Computed values

compound  symmetry  system  functional  remark  result  observed
Zr$_{2}$Cu$_{2}$SiGeP$_{2}$  P$\bar{4}$m2  SL with (m, n) = (1, 1)  HSE06  doubtful: it includes the strain energy of another functional's geometry  E$_{form}$ -0.80 eV per atom  -
AuCu$_{3}$  I4/mmm  -  PBEsol+D3(BJ)  -  electronic density of states near the Fermi level (within about 0.4 eV) 0.295 states/eV per atom  -
Zn$_{2}$InGaP$_{2}$O$_{2}$  Pm  SL with (m, n) = (1, 1)  r2SCAN  -  R(589 nm) 25.62 %; real part of the complex refractive index at 589 nm 2.956; optical constant k at λ = 589 nm 0.496; real part of the complex refractive index at 193 nm 2.064; optical constant k at λ = 193 nm 2.112  -
TiO$_{2}$-II  Pbcn  -  PET-OMat-S (machine-learned potential)  -  volume per atom 10.5 Å³ per atom  TiO2 (P42/mnm): volume = 10.41 Å³/atom (diffraction)